First-principles data

MoSe4Ta, nanosheet, +1% uniaxial strain in its plane, at right angles to a shortest lattice vector by r2SCAN → unit cell dimension a 3.398 Å, length of lattice vector b 5.970 Å, average nearest-neighbor distance 2.561 Å, vertical distance between the top and bottom atoms 3.319 Å, min. Se–1NN distance 2.554 Å, first-shell Se bond distance (max.) 2.601 Å
Ag7LiO4 (C2/m) by AM05 (remark: doubtful: it includes the strain energy of another functional's geometry) → ΔHf -0.2 eV per atom
CO2Sn2 (I-4m2) by HSE06@PBE → computed smallest valence-to-conduction band gap at the same k-point 1.253 eV
L10 IrMn, -2.4% biaxial strain in the (110) plane by SevenNet-l3i5 (machine-learned potential) → energy relative to the unstrained structure 17.13 meV atom⁻¹, mean in-plane stress σ∥ (positive = tensile) -9.596 GPa
Cr3Si-type SiTa3 by MACE-MPA-0 (machine-learned potential) → volume per atom 16 A^3/atom
Co2Ir (P3m1), at 1.5 GPa by PBE → density of states within about 0.4 eV of the Fermi energy 1.154 states/eV per atom, largest local magnetic moment (spin contribution) 1.711 Bohr magnetons
CoCuW6 (Pm-3) by MS2 → magnetization M 0.2 μB per atom
Cd2S3SeZn2 (P3m1), +1.5% biaxial strain in the (0001) plane by PBEsol → unit cell dimension a 4.055 Å, lattice parameter c 13.03 Å, mass per unit volume 4.750 g cm⁻³, average nearest-neighbor distance 2.433 Å, min. Zn–1NN distance 2.314 Å, first-shell Zn bond distance (max.) 2.466 Å
ordered GaP0.8As0.2 (R3m), at 1 GPa by PBEsol → volume strain εV -1.176 %
Fe2Th (Fd-3m), at 3 GPa by r2SCAN → density of states within about 0.2 eV of the Fermi energy 1.108 states/eV per atom, DOS spin polarization near EF -35.34 %, largest local magnetic moment (spin contribution) 2.448 Bohr magnetons
ordered Mg0.6Zn0.4O (R-3m), at 8 GPa by LAK → computed smallest valence-to-conduction band gap at the same k-point 3.402 eV
monoclinic HfO2 (P21/c) by PET-OMat-S (machine-learned potential) → volume per atom 12 A^3/atom [observed: volume = 11.53 Å³/atom (diffraction)]
Mg4Zn3O7 (R-3m), R-3m order with 14% unlike pairs by rigid-ion Morse (force field) → E_rel (reference: R-3m ordering, 43% unlike pairs) 0.271 meV atom⁻¹
Ba2HfO6Zr (Fm-3m), at 6 GPa by revPBE → computed smallest valence-to-conduction band gap at the same k-point 3.435 eV
Cd3HgS2Se2 (P3m1) by PBEsol → ΔHf -0.5 eV per atom
GeSb2Se2Te2, nanosheet, +2.4% biaxial strain in its plane by GLLB-SC → computed smallest valence-to-conduction band gap at the same k-point 0.748 eV
rhombohedral BaTiO3 (R3m), +0.8% biaxial strain in the (10-10) plane by PBE → volume per atom 14 A^3/atom [observed: unstrained BaTiO3 (R3m): volume = 12.83 Å³/atom (diffraction)]
Cu7Ni (C2/m) by LDA (remark: without LO-TO splitting) → maximum zone-center phonon frequency (no LO-TO splitting) 297 1/cm
ordered Hf0.5Ti0.5Si (Pmc2_1), -3% uniaxial strain along [010] by revTPSS → density of states within about 0.2 eV of the Fermi energy 0.251 states/eV per atom
Ba3Pb3S16V4 (C2/m) by PBE → volume per atom 27 A^3/atom
BaCaSn2O6 (P4/mmm) by r2SCAN → average electron effective mass 0.22 m₀
GaLiO2 (Imma) by MS2 (remark: doubtful: it includes the strain energy of another functional's geometry) → ΔHf -2.0 eV per atom
ordered HgS0.6Te0.4 (I-4m2) by PBEsol+D3(BJ) → ΔHf -0.1 eV per atom
BNi (Pnma) by PBEsol → density of states at the Fermi energy 0.391 states/eV per atom